In2Ga2N3As in P3m1 (at 1 GPa) was studied in PBE+D3(BJ), where its atomic volume equals 15.9 Å3/atom.
Within SevenNet-l3i5 (machine-learned potential), Zr2Ni8AgGa in R3m (-3% biaxial strain in the (0001) plane) is found to have an atomic volume of 12.8 Å3/atom.
Within r²SCAN, A15 AlNb$_{3}$ in Pm$\bar{3}$n, No. 223 is found to have a density of states within about 0.2 eV of the Fermi energy of 1.485 states/eV per atom.
Within DFT-LDA, La2RuAlO6 in P4/mmm is found to have an E$_{form}$ of -3.03 eV per atom.
Mg6SSe5 in R3 was studied in SevenNet-l3i5 (machine-learned potential), where its lowest zone-centre optic mode frequency (negative when imaginary) equals 62.21 cm-1.
Within SevenNet-l3i5 (machine-learned potential), PbSSeZn in P4/mmm, No. 123 (at a pressure of 4 GPa) is found to have an atomic volume of 22.2 Å3/atom.
Within MS2, CHf$_{5}$N$_{4}$ in R$\bar{3}$m, No. 166 (-2.4% (0001) biaxial strain) is found to have a density of states within about 0.2 eV of the Fermi energy of 0.270 states/eV per atom.
zinc-blende ZnSe in F-43m was studied in GW (G0W0 from PBE), where its theoretical minimum direct band gap equals 1.847 eV. Experimentally, it has a band gap of 2.8 eV (cubic).
Within GGA-PBEsol, CNNbZr in R3m, No. 160 is found to have an E$_{form}$ of -1.23 eV per atom.
C$_{5}$Nb$_{3}$Ta$_{2}$ in P$\bar{6}$m2, No. 187 was studied in GGA-PBEsol, where its atomic volume equals 11.3 Å3/atom.
hexagonal InN (+3% (0001) biaxial strain) was studied in PW91, where its energy relative to the unstrained structure equals 20.15 meV/atom and its avg. in-plane stress (+ = tension) equals 6.552 GPa.
wurtzite ZnTe in P63mc was studied in GGA-PBEsol, where its atomic volume equals 28.0 Å3/atom. Experiment gives it a volume of 27.59 Å³/atom (diffraction).
Mo$_{2}$S$_{3}$Se in Pmn2$_{1}$, No. 31 (+1.5% (010) biaxial strain) was studied in PBE+D3(BJ), where its first-shell Mo bond distance (max.) equals 2.530 Å and its strain along the (010) plane normal equals -0.524 %.
Within r²SCAN, FeLi$_{5}$Ni$_{4}$O$_{10}$ in R$\bar{3}$m, No. 166 is found to have a net magnetic moment μ of 0.45 Bohr magnetons per atom.
Within PBE+SOC, LuIn3 in Pm-3m is found to have a density of states within about 0.2 eV of the Fermi energy of 0.429 states/eV per atom.
CoGeNi$_{5}$Si$_{2}$ in Amm2, No. 38 (with the lattice vectors of Pd$_{5}$CoSi$_{2}$Ge) was studied in revPBE, where its theoretical E$_{g}$ equals 0.00 eV.
OSn in Cmce, No. 64 (relaxed from Cmc2_1) was studied in r2SCAN+rVV10, where its total energy referenced to form 1 of the Cmce (formerly Cmca) structure equals 0.000 meV/atom.
Ti2Mo2CN3 in P3m1 (-1% uniaxial strain along [0001]) was studied in PET-OMat-S (machine-learned potential), where its atomic volume equals 10.0 Å3/atom.
Within PBE+U, Co$_{2}$K$_{2}$O$_{7}$Si$_{2}$ in P$\bar{3}$1m, No. 162 is found to have a theoretical E$_{g}$ sampled on the k-grid (possibly larger than the full-zone gap, set to 0 when less than 0.1 eV) of 0.13 eV.
BaSrTa2O6 in Amm2 was studied in HSE, where its theoretical E$_{g}$ equals 0.00 eV.
O$_{8}$Ti$_{3}$V in Cmmm, No. 65 (+1.2% (001) biaxial strain) was studied in TPSS, where its maximum local spin moment equals 0.865 μ_B.
Be$_{2}$ClGaN$_{2}$ in P$\bar{6}$m2, No. 187 (with the lattice vectors of Be$_{2}$LuN$_{2}$Cl) was studied in GGA-PBE (remark: doubtful), where its orientationally averaged electronic relative permittivity ε$_{r}$,∞ equals 6.676 and its polarization-averaged long-wavelength refractive index equals 2.584.
Within GGA-PBE, Al$_{2}$HgS$_{4}$ in Fd$\bar{3}$m, No. 227 is found to have a lowest zone-centre optic mode frequency (negative when imaginary) of 64.85 cm-1 and an optical anisotropy Δn (n$_{e}$ − n$_{o}$) of 0.000.
Within rSCAN, BaO$_{6}$SrTi$_{2}$ in Fm$\bar{3}$m, No. 225 is found to have a theoretical minimum direct band gap of 2.172 eV. When BaO6SrTi2 (alloy, Pm-3m) is measured, the smallest direct gap is 3.96 eV (film, optical transmittance).